DFT results

When bulk V4GaSe8 (cubic lacunar spinel, F-43m) is measured, the band gap is 0.17 eV (single crystal, 300 K, infrared reflectivity). hybrid DFT (HSE06) predicts that the lacunar spinel V4GaSe8 (001) surface [#216] (thickness t = 15.1 Å) (remark: doubtful) has a calculated band-gap energy of 0.67 eV.

DFT (LDA) predicts that Zn2SiGeP3Sb [P1] has a calculated band-gap energy of 0.77 eV.

hybrid DFT (HSE06) gives the cesium calcium bromide (100) surface [#63] (thickness t = 8.6 Å) a calculated band-gap energy of 4.55 eV.

DFT-PBEsol gives the YAgAl (11-20) surface [#187] (thickness t = 11.4 Å) a calculated band-gap energy of 0.00 eV.

hybrid DFT (HSE06) gives the (010) surface of SnGeSeTe [Cc] (4.2 Å film) a calculated band-gap energy of 1.26 eV.

optB88-vdW predicts that Ta2Mo [#123] has a calculated band-gap energy of 0.00 eV.

Experimentally, TlCl (Pm-3m) has a band gap of 3.2 eV (single crystal, luminescence excitation spectra). DFT (LDA) predicts that thallium chloride [#225] has a calculated band-gap energy of 2.25 eV.

HISS predicts that Sn3P4 [#166] has a calculated band-gap energy of 0.00 eV.

HSEsol predicts that the (010) surface of ScIn2N3 [Immm] (4.6 Å film) has a calculated band-gap energy of 1.48 eV.

r2SCAN+SOC predicts that the Ir2ZnGa (110) surface [#123] (thickness t = 12.7 Å) has a calculated band-gap energy of 0.00 eV.

HSE12s gives the ScAuAg (110) surface [#123] (thickness t = 9.9 Å) a calculated band-gap energy of 0.00 eV.

evGW@r2SCAN gives BaSrB2F10 [#44] a calculated band-gap energy of 12.08 eV.